First-principles data

lanthanum magnesium nickel oxide La2MgNiO6 (space group R-3)
functional: r²SCAN+U
V/N: 11.4 Å³ per atom

thallium technetium chloride Tl2TcCl6 (space group Fm-3m)
functional: r²SCAN+rVV10
formation enthalpy: -1.24 eV per atom

sodium indium sulfide Na5InS4 (space group P21/m)
functional: r²SCAN+rVV10
theoretical energy gap: 2.54 eV

NiGaO(AsO4) (space group C2/c)
functional: r²SCAN
magnetic moment: 0.00 μB/atom

magnesium cadmium tungsten oxide MgCd2WO6 (space group I4/m)
functional: HSEsol
formation enthalpy: -1.87 eV per atom

LiScSe2 (space group C2/m), gap: HSE06, wavelength: 589, thickness: 500
functional: r²SCAN+D4
theoretical EP at the smallest direct gap: 0.25 eV

barium strontium nickel oxide Ba2Sr2NiO5 (space group R-3m)
functional: r²SCAN+U
magnetic moment: 0.20 μB/atom

cesium sodium nickel oxide Cs4NaNi3O8 (space group Amm2)
functional: r²SCAN
V/N: 22.8 Å³ per atom

Cs2TeI4Br2 (space group I4/mmm)
functional: r²SCAN+rVV10
V/N: 41.6 Å³ per atom

ordered Ba2Cd0.5Zn0.5P2 (space group Cm)
functional: r²SCAN+rVV10
V/N: 29.8 Å³ per atom

CoSn(BO3)2 (space group R-3)
functional: r²SCAN+rVV10
remark: the magnetic order is undecided
magnetic moment: 0.30 μB/atom
measured: saturation moment per atom 0.213 μB (powder, in a saturating field, 1.8 K, saturation magnetization in fields up to 14 T)

beryllium chromium oxide BeCr3O6 (space group Pmn21)
functional: r²SCAN+U
largest local moment: 2.34 Bohr magnetons
saturation magnetisation μ_0M_s: 1.00 T
energetic preference for ferromagnetism over the lowest-lying alternative ordering: 24 meV per magnetic atom

rubidium potassium oxide Rb2K4O3 (space group C2/m)
functional: an optimally tuned hybrid with spin-orbit coupling
theoretical energy gap: 4.01 eV

LuURh2 (space group Fm-3m)
functional: r²SCAN
V/N: 19.6 Å³ per atom

I (space group C2/m)
functional: r²SCAN+D3
formation enthalpy: 0.00 eV per atom

SrSeO3 (space group P21/c)
functional: GGA-PBE
mass density: 4.14 g/cc
E_compound − E_competing phases: 61 meV per atom
cohesive energy: 4.55 eV per atom